Computed values

Calculations on NbB₄ in Immm (in the CrB₄ lattice) with PBEsol (remark: without LO-TO splitting) yield a highest phonon wavenumber at q = 0 (without LO–TO splitting) of 1122 cm^-1. In the lab, Si0.5Ge0.5 (diamond-type random alloy, Fd-3m) shows a highest zone-centre phonon of 490 cm⁻¹ (film, 300 K, Raman scattering). With PBEsol, we obtain for zinc-blende SiGe (shear strain of +1.2% between the [001] and [110] directions) (remark: without LO-TO splitting) a highest phonon wavenumber at q = 0 (without LO–TO splitting) of 408 cm^-1. With PBEsol, we obtain for Ca₂BiSbO₆ in R3̄ (remark: without LO-TO splitting) a highest phonon wavenumber at q = 0 (without LO–TO splitting) of 649 cm^-1. Calculations on LiGaSSe in R3m with r2SCAN+D3(BJ) (remark: without LO-TO splitting) yield a highest phonon wavenumber at q = 0 (without LO–TO splitting) of 452 cm^-1. With PBEsol, we obtain for TiZrCGe in P6̄m2 (remark: without LO-TO splitting) a highest phonon wavenumber at q = 0 (without LO–TO splitting) of 597 cm^-1. Calculations on Ge3Si3C2 in Pmm2 with HSE12s (remark: without LO-TO splitting) yield a highest phonon wavenumber at q = 0 (without LO–TO splitting) of 668 cm^-1. Calculations on LaZrCo₂Si₂ in P3̄m1 (-2% (0001) biaxial strain) with PBEsol (remark: without LO-TO splitting) yield a highest phonon wavenumber at q = 0 (without LO–TO splitting) of 356 cm^-1. Calculations on Sn₃Pb₃Si₂ in P3m1 (-0.5% (0001) biaxial strain) with r2SCAN (remark: without LO-TO splitting) yield a highest phonon wavenumber at q = 0 (without LO–TO splitting) of 408 cm^-1. With MACE-MPA-0 (machine-learned potential), we obtain for PtAg₃ in Pm3̄m (uniaxial strain ε = +2% along [001]) (remark: without LO-TO splitting) a highest phonon wavenumber at q = 0 (without LO–TO splitting) of 161 cm^-1. With PET-OMat-S (machine-learned potential), we obtain for rock-salt TaC in Fm-3m (-1% biaxial strain in the (110) plane) (remark: without LO-TO splitting) a highest phonon wavenumber at q = 0 (without LO–TO splitting) of 550 cm^-1. With PBEsol, we obtain for K₂TeBr₄I₂ in C2/m (remark: without LO-TO splitting) a highest phonon wavenumber at q = 0 (without LO–TO splitting) of 189 cm^-1. With PBEsol, we obtain for Hg₄BeSeTe₄ in R3m (remark: without LO-TO splitting) a highest phonon wavenumber at q = 0 (without LO–TO splitting) of 455 cm^-1. With r2SCAN+D4, we obtain for Ga₂Al₂PAs₃ in Fmm2 (+1.5% (001) biaxial strain) (remark: without LO-TO splitting) a highest phonon wavenumber at q = 0 (without LO–TO splitting) of 414 cm^-1. Calculations on SnGeP2 in I-42d with SevenNet-l3i5 (machine-learned potential) (remark: doubtful: it relaxed to a cell whose proportions differ from the given one's by over 8%; without LO-TO splitting) yield a highest phonon wavenumber at q = 0 (without LO–TO splitting) of 325 cm^-1. With HSE06, we obtain for ScInPbCl₆ in P312 (in the ScInPbBr₆ lattice) (remark: without LO-TO splitting) a highest phonon wavenumber at q = 0 (without LO–TO splitting) of 251 cm^-1. With PET-OMat-S (machine-learned potential), we obtain for BaRu₂GeP in I4mm (remark: without LO-TO splitting) a highest phonon wavenumber at q = 0 (without LO–TO splitting) of 357 cm^-1.